K$_4$Ta$_3$NbS$_{12}$ in R3m, rhombohedral; AM05 (remark: doubtful: it includes the strain energy of another functional's geometry); excess enthalpy over a mechanical mixture of R3m KNbS$_3$ and R3m KTaS$_3$: -0.243 meV atom⁻¹
Li$_3$Al$_2$, (10$\bar{1}$1)-cut slab, t$_{film}$ ≈ 11 Å, surface ∥ parent {411}_cubic, outermost Li → Cd; rSCAN; near-Fermi-level density of states (DOS, window half-width ≈ 0.2 eV): 0.220 states/eV per atom
HfTaTe4 in P2/m, sheet, 1 layer; r2SCAN+D3(BJ); energy of cleavage: 0.41 J/m²
Ga$_2$SeS in P6$_3$mc, hexagonal, 2D form, layer count 1; GLLB-SC; computed E$_g$^dir: 3.860 eV
GaAlN$_2$ in R$\bar{3}$m, rhombohedral, (11$\bar{2}$0) facet, 8.8 Å thick film; PET-OMat-S (machine-learned potential); surface energy: 2.24 J/m²
breithauptite (NiSb) in P63/mmc; DFT (LDA); near-Fermi-level density of states (DOS, window half-width ≈ 0.4 eV): 0.608 states/eV per atom
HgTe in F-43m, (110) surface, 13.8 Å film; PET-MAD-S 1.6 (machine-learned potential); surface energy: 0.19 J/m²
cadmium metastannate in C2/m, monoclinic; DFT-HSE06; computed VBM–CBM gap: 2.39 eV; vs measured: CdSnO3 (Pnma): optical gap 3.0 eV (at an unstated temperature)